First-principles data

1. BiMnSbSe<sub>4</sub>, freestanding sheet: GGA-PBEsol magnetization M 0.71 μ_B/atom
2. C<sub>3</sub>GeSi<sub>3</sub>Sn (P3m1, #156): GFN1-xTB (tight binding) lowest Γ-point phonon frequency excluding acoustic modes (imaginary reported as negative) 63.62 cm-1
3. Al<sub>2</sub>InN<sub>3</sub> (P3m1, #156): GGA-PBEsol average volume per atom 12.1 Å^3/atom
4. Al<sub>6</sub>BaZr (P4/mmm, #123): PET-OMat-S (machine-learned potential) polycrystalline shear modulus in the Voigt-Reuss-Hill approximation 39.16 GPa, E<sub>Hill</sub> 96.38 GPa, elastic stiffness constant C<sub>11</sub> 108.1 GPa, elastic stiffness constant C<sub>12</sub> 42.60 GPa, elastic stiffness constant C<sub>13</sub> 34.15 GPa, elastic stiffness constant C<sub>33</sub> 99.91 GPa
5. HfSeTe, freestanding sheet: r²SCAN (remark: doubtful) electron work function 4.74 eV
6. Ga<sub>2</sub>Ge<sub>2</sub>Se<sub>5</sub> (P-3m1, #164): MS2 mean density of states in a window of roughly ±0.2 eV centred on E<sub>F</sub> 0.139 states/eV per atom
7. Ni4GeSi3 (Pm), +1.5% uniaxial strain along [100]: GGA-PBE mean density of states in a window of roughly ±0.2 eV centred on E<sub>F</sub> 0.309 states/eV per atom, strain energy 1.616 meV/atom, uniaxial stress σ (positive in tension) 2.720 GPa
8. GaInSe<sub>2</sub>, freestanding sheet: LDA lowest Γ-point phonon frequency excluding acoustic modes (imaginary reported as negative) 44.38 cm-1
9. GePd<sub>3</sub>Si<sub>2</sub>Ti<sub>3</sub> (P-62m, #189), at 12 gigapascals: GGA-PBEsol mean density of states in a window of roughly ±0.2 eV centred on E<sub>F</sub> 0.502 states/eV per atom
10. MoSi2C3 (P3m1), +0.5% biaxial strain in the (0001) plane: WC average volume per atom 11.4 Å^3/atom
11. HfSi2 (Fddd): MACE-MPA-0 (machine-learned potential) polycrystalline shear modulus in the Voigt-Reuss-Hill approximation 86.67 GPa, E<sub>Hill</sub> 216.6 GPa, ν<sub>VRH</sub> 0.249, longitudinal sound speed in the polycrystalline material 5.677 km/s, v<sub>t</sub> (polycrystal) 3.281 km/s, Θ<sub>D</sub> (elastic) 429.1 K
12. dhcp Al (P6<sub>3</sub>/mmc, #194): CHGNet 0.3.0 (machine-learned potential) lowest Γ-point phonon frequency excluding acoustic modes (imaginary reported as negative) 53.05 cm-1
13. CN<sub>2</sub>Nb<sub>3</sub> (P-3m1, #164), (0001)-plane biaxial strain: +1.2%: PET-MAD-S 1.6 (machine-learned potential) strain energy 2.036 meV/atom, average in-plane stress (tensile positive) 2.523 GPa
14. AsGaInSb (Pmm2, #25): GGA-PBE average volume per atom 30.1 Å^3/atom
15. NbP (I41md): GGA-PBEsol compression modulus 203 GPa [experimental value: bulk modulus 207 GPa (synchrotron XRD in a diamond anvil cell)]
16. SSe<sub>3</sub>Zr<sub>2</sub>, freestanding sheet: GFN1-xTB (tight binding) directional harmonic mean hole mass ⟨1/m<sub>h</sub>*⟩⁻¹ 0.436 m_e
17. MoTe2, sheet, +1.2% uniaxial strain along a shortest lattice vector: GGA-PBE lowest Γ-point phonon frequency excluding acoustic modes (imaginary reported as negative) 109.5 cm-1
18. In5AlP6 (P-4m2): PET-MAD-S 1.6 (machine-learned potential) (remark: without LO-TO splitting) highest-frequency Γ mode without LO–TO splitting 416 cm-1
19. HgSSeZn (R3m, #160): GGA-PBE average volume per atom 25.2 Å^3/atom
20. Nowotny–Juza LiPZn, +2% (001) biaxial strain, out-of-plane dimension fixed: HSE06@PBE calculated lowest direct band-gap energy E<sub>dir</sub> 2.095 eV
21. CaHfO<sub>6</sub>SrZr (F-43m, #216), at 6 gigapascals: PET-OMat-S (machine-learned potential) average volume per atom 13.7 Å^3/atom
22. BiI3-type Cl<sub>3</sub>Fe, uniaxial [11-20] strain of +2%: rVV10 (remark: not the ground state) lattice parameter c 17.15 Å, crystallographic density D<sub>x</sub> 2.876 g/cm3, ⟨d<sub>NN</sub>⟩ 2.402 Å, d<sub>min</sub>(Cl–first shell) 2.395 Å, maximum first-shell Cl–neighbour separation r<sub>max</sub> 2.440 Å, strain averaged over the two transverse directions -0.526 % [experimental value: unstrained Cl3Fe (hexagonal, R-3): density 2.9 g/cm³ (298 K); unstrained Cl3Fe (molysite, R-3): a = 6.065, c = 17.42 Å]
23. Co<sub>3</sub>GePdSi<sub>3</sub> (R3, #146): GGA-PBE average volume per atom 12.1 Å^3/atom
24. BrITl<sub>2</sub> (P4/mmm, #123): GGA-PBEsol average volume per atom 38.4 Å^3/atom
25. Al<sub>8</sub>AsP<sub>3</sub>Sb<sub>4</sub> (R3m, #160), [11-20] axis strained by +3%, remaining dimensions unchanged: HSE06@PBE calculated lowest direct band-gap energy E<sub>dir</sub> 0.822 eV
26. Mo<sub>5</sub>W (C2/m, #12), +3% (100) biaxial strain, out-of-plane dimension fixed: WC mean density of states in a window of roughly ±0.2 eV centred on E<sub>F</sub> 0.612 states/eV per atom
27. Al<sub>3</sub>As<sub>2</sub>Sb (Cm, #8): SevenNet-l3i5 (machine-learned potential) (remark: without LO-TO splitting) highest-frequency Γ mode without LO–TO splitting 339 cm-1
28. MoSe<sub>4</sub>Ti (P-6m2, #187): r²SCAN mean density of states in a window of roughly ±0.2 eV centred on E<sub>F</sub> 0.169 states/eV per atom
29. Cd<sub>2</sub>MgSe<sub>4</sub>Zn (I-4, #82): PET-OMAD-S+D3(BJ) (machine-learned potential) (remark: without LO-TO splitting) highest-frequency Γ mode without LO–TO splitting 303 cm-1
30. Bi<sub>2</sub>ClErO<sub>4</sub> (P4/mmm, #123): HSE06 largest on-site spin moment 2.970 Bohr magnetons
31. AgCrSe<sub>2</sub> (R3m, #160), +1% (0001) biaxial strain, out-of-plane dimension fixed: PBE0 calculated bandgap energy 1.55 eV [experimental value: unstrained AgCrSe2 (ordered layered phase, R3m): band gap 0.5 eV (single crystal, optical conductivity from reflectivity)]
32. AlNbMo2 (Fm-3m): GGA-PBEsol Fermi-level density of states 0.872 states/eV per atom, average Fermi velocity 4.203 10⁵ m/s